We ran PET-OMAD-S+D3(BJ) (machine-learned potential) on Ti2SrBaO6 in #38 (uniaxially strained by -1.5% along [001]) (remark: doubtful) and found that its mean atomic volume is 11.8 Å3/atom. When GeSi5C6 in P3m1 is calculated with GFN1-xTB (tight binding), the electron effective mass is 0.66 m0. We ran PBEsol on Sn5Si3 in #156 (biaxially strained by -1.5% in the (0001) plane) and found that its length of lattice vector a is 4.232 Å, its c is 14.40 Å, its D_calc is 5.037 g/cm^3, its mean nearest-neighbor separation is 2.573 Å, its minimum distance from Sn to its nearest neighbors is 2.587 Å and its distance from Sn to its farthest first-shell neighbor is 2.818 Å. When TaNbLi2O6 in #148 is calculated with GW (G₀W₀@PBE), the computed lowest direct bandgap is 4.187 eV. When Cd5MgS3Se3 in #156 (biaxially strained by -0.5% in the (0001) plane) is calculated with PBE, the out-of-plane strain ε_⊥ for the (0001) orientation is 0.425 %. We ran HSE06@PBE on CdMg3O4 in #221 (biaxially strained by +2% in the (001) plane) and found that its computed band gap is 2.42 eV. We ran LDA on Li6O2ClBr in #123 (biaxially strained by +2% in the (001) plane) (remark: doubtful) and found that its hole effective mass m_h* harmonically averaged over directions is 1.060 m0. We ran MACE-MPA-0 (machine-learned potential) on CdNa in #59 (uniaxially strained by -2.4% along [100]) (remark: doubtful: it relaxed to a cell whose proportions differ from the given one's by over 8%) and found that its E_strain is 0.324 meV atom⁻¹ and its σ (uniaxial, tension positive) is -0.175 GPa. When InAlO3 in #161 is calculated with LDA, the formation energy from the elements is -2.56 eV per atom. When CaH2 (Pnma) is measured, the density is 1.9 g/cm³ (298 K). We ran PBEsol on CaH2 in #225 and found that its D_calc is 1.813 g/cm^3, its mean nearest-neighbor separation is 2.322 Å, its length of lattice vector a is 5.363 Å and its mean distance d_avg of the 4 nearest atoms from the H site is 2.322 Å. When YbNaS2 in #166 is calculated with PBEsol (remark: 4f levels left out), the computed lowest direct bandgap is 3.115 eV. In the lab, unstrained SnMn3N (T1 tetragonal (c/a > 1)) shows an ordered moment of 3.5 μB (for Mn, Mn(III) site, approximate, preliminary data, neutron diffraction). We ran LAK on SnMn3N in #166 (biaxially strained by +1.5% in the (0001) plane) and found that its electronic DOS in a window of about ±0.4 eV centered on the Fermi energy is 0.379 states/eV per atom and its largest local spin magnetic moment μ_spin is 3.489 μ_B. When rock-salt TiN in Fm-3m (-1.5% biaxial strain in the (001) plane) is calculated with optB86b-vdW, the electronic DOS in a window of about ±0.2 eV centered on the Fermi energy is 0.406 states/eV per atom, the ⟨v_F⟩ is 7.219 10⁵ m/s, the E_strain is 10.53 meV atom⁻¹ and the mean in-plane stress σ_∥ (positive = tensile) is -11.63 GPa. When YGaIn3N5 in #160 is calculated with PET-OMat-S (machine-learned potential), the arithmetic mean of the Voigt and Reuss shear moduli is 39.86 GPa, the Hill Young's modulus E_H is 107.6 GPa, the elastic stiffness constant C11 is 186.8 GPa, the elastic stiffness constant C12 is 83.18 GPa, the elastic stiffness constant C13 is 80.48 GPa and the elastic stiffness constant C33 is 218.3 GPa. We ran PET-OMat-S (machine-learned potential) on TiHf4Si5 in #71 and found that its formation energy from the elements is -0.52 eV per atom. When Ca2Si3C in #155 (uniaxially strained by -1.2% along [1-100]) is calculated with PBE, the electronic DOS in a window of about ±0.4 eV centered on the Fermi energy is 0.292 states/eV per atom, the E_strain is 0.698 meV atom⁻¹ and the σ (uniaxial, tension positive) is -1.034 GPa. In the lab, TiC (Fm-3m) shows a Poisson's ratio of 0.191 (NaCl type, 293 K), a longitudinal speed of sound of 10.09 km/s (ceramic, 96% dense, pulse-echo ultrasonic), a transverse speed of sound of 6.1 km/s (ceramic, 96% dense, pulse-echo ultrasonic) and a Debye temperature of 845 K (calorimetric, per gram-atom basis, average or preferred value, low-temperature heat capacity). When rock-salt TiC is calculated with PBE, the Poisson's ratio (Voigt–Reuss–Hill average) is 0.214, the polycrystalline longitudinal sound velocity is 10.05 km/s, the polycrystalline transverse sound velocity is 6.063 km/s, the elastic Debye temperature θ_D is 920.6 K and the ⟨v_F⟩ is 5.675 10⁵ m/s. In the lab, SiC (phase not stated) shows a bulk modulus of 227 GPa. When 2H-SiC (initial structure: wurtzite) is calculated with PBE, the bulk modulus B_0 is 214 GPa. When In2PSb in P3m1 is calculated with PBE, the D_calc is 5.078 g/cm^3, the mean nearest-neighbor separation is 2.661 Å, the length of lattice vector a is 4.438 Å, the c is 7.329 Å and the mean distance d_avg of the 4 nearest atoms from the Sb site is 2.814 Å. When NbTaO5 in #10 (biaxially strained by +1.5% in the (001) plane) is calculated with PET-MAD-S 1.6 (machine-learned potential), the E_strain is 7.126 meV atom⁻¹ and the mean in-plane stress σ_∥ (positive = tensile) is 5.585 GPa. We ran r²SCAN on Cr3CaO7 in #59 and found that its net magnetic moment μ is 0.55 μB/atom. In the lab, SnSe (Fm-3m) shows a volume of 27.27 Å³/atom (diffraction). When rock-salt SnSe is calculated with rev-vdW-DF2, the mean atomic volume is 27.3 Å3/atom. When V4Ba3O9 in #5 is calculated with PBE+U, the mean atomic volume is 13.6 Å3/atom. We ran LDA on Cd5ZnTe6 in P3m1 (+2.25% biaxial strain in the (11-20) plane) and found that its hole effective mass m_h* harmonically averaged over directions is 0.132 m0 and its mean in-plane stress σ_∥ (positive = tensile) is 1.658 GPa. We ran PET-MAD-S 1.6 (machine-learned potential) on NbTaC2 in #166 (biaxially strained by -1.5% in the (0001) plane) (remark: without LO-TO splitting) and found that its maximum zone-center phonon frequency (no LO-TO splitting) is 624 cm⁻¹. When Zr2SrBaO6 in #160 is calculated with PBEsol, the D_calc is 5.802 g/cm^3, the mean nearest-neighbor separation is 2.208 Å, the length of lattice vector a is 5.878 Å, the c is 14.45 Å and the mean distance d_avg of the 6 nearest atoms from the Zr site is 2.082 Å. We ran r²SCAN+rVV10 on Ga2HgLi2As in #156 and found that its electronic DOS in a window of about ±0.2 eV centered on the Fermi energy is 0.168 states/eV per atom. In the lab, BiLi (P4/mmm) shows a Debye temperature of 133 K (calorimetric, T^3 term of low-temperature heat capacity in 1 kOe). We ran vdW-DF on alpha-BiLi and found that its elastic Debye temperature θ_D is 135.4 K. When TiSiO4 in #216 is calculated with PBE+U, the bulk modulus B_0 is 111 GPa. We ran SevenNet-l3i5 (machine-learned potential) on Sb3S4 in #176 and found that its mean atomic volume is 26.1 Å3/atom. We ran LDA on PC2N in P2221 and found that its electronic DOS in a window of about ±0.2 eV centered on the Fermi energy is 0.065 states/eV per atom. When AlGa3N4 in #6 (at p = 10 GPa) is calculated with GFN1-xTB (tight binding), the mean atomic volume is 11.8 Å3/atom.